{"formula": "DyCuOSe", "sg": "P4/nmm", "measured": "a = 3.886 Å", "xc": "GGA-PBEsol", "a-axis lattice constant [Å]": 3.857, "lattice parameter c [Å]": 8.576, "volumetric mass density [g/cm³]": 8.355, "mean nearest-neighbour (NN) spacing [Å]": 2.351, "average nearest-neighbor distance around Se (CN = 4) [Å]": 2.474}